Calculated properties

ordered Al0.25In0.75As0.25Sb0.75 (space group No. 8)
functional: rSCAN
remark: doubtful: it includes the strain energy of another functional's geometry
energy of mixing from In4AsSb3 and Al4AsSb3 in the I-42m structure: 2.612 meV/atom

RbCdInF6 (space group P312)
functional: DFT-HSE06
calculated band gap: 6.5 eV

LiHfNO (space group Pmmn)
functional: MACE-MPA-0+D3(BJ) (machine-learned potential)
lowest optical phonon at the zone centre (negative if imaginary): 96.50 cm⁻¹

Pt2Mo (space group No. 71)
functional: PET-OMat-S (machine-learned potential)
lowest optical phonon at the zone centre (negative if imaginary): 99.97 cm⁻¹

IrCaSi3 (space group No. 107)
functional: DFT-PBEsol
density: 6.150 g/cm³
mean distance to the nearest neighbour: 2.494 Å
lattice constant a: 4.168 Å
lattice constant c: 9.841 Å
mean distance from the Ca site to its 17 nearest neighbours: 3.219 Å
experimental value: a = 4.183, c = 9.873 Å (tetragonal, noncentrosymmetric CeRhSi3 type, 100 K, synchrotron powder XRD)

Nb3Ta2Ti (space group No. 123), ε_[110] = -3%, uniaxial
functional: DFT-PBEsol
volume: 17 Å³/atom

A15 V3Sn (space group Pm-3n), -1.5% uniaxial strain along [110], other dimensions held
functional: r2SCAN+rVV10
calculated band gap: 0.0 eV
experimental value: unstrained V3Sn (A15, Pm-3n): band gap 0 eV (a metal, no gap)

Ni2RhTi (space group No. 139), under an applied pressure of 4.5 GPa
functional: TPSS
calculated band gap: 0.0 eV

full-Heusler Ru2VSi, under an applied pressure of 2.5 GPa
functional: DFT-r2SCAN
remark: not the ground state
density of states within about 0.2 eV of the Fermi level: 0.543 states/eV per atom
mean Fermi velocity: 2.154 10⁵ m/s
spin polarisation near the Fermi level: 99.38 %
largest spin moment on one atom: 1.030 μB

Ge2BiAsTe5 (space group No. 8)
functional: DFT-PBEsol
formation energy: 0.0 eV/atom

Cd4SnS5 (space group I4/mmm)
functional: DFT-PBEsol
bulk modulus: 77 GPa

AlCs2H5 (space group No. 123)
functional: PBEsol+D3(BJ)
remark: doubtful
hole mass (harmonic mean over directions): 1.181 m_e